Simulation summary

Formula	Space group	System	expt.	Functional	Calculated energy gap [eV]
ZnTe	-	(001) plane strained biaxially by -3.6%	unstrained ZnTe (F-43m): band gap 2.26 eV	hybrid DFT (HSE06)	2.28
MgO	Fm-3m	+2.25% shear strain between [001] and [110]	unstrained MgO (rock-salt, Fm-3m): band gap 7.8 eV (approximate)	r2SCAN+D4	5.73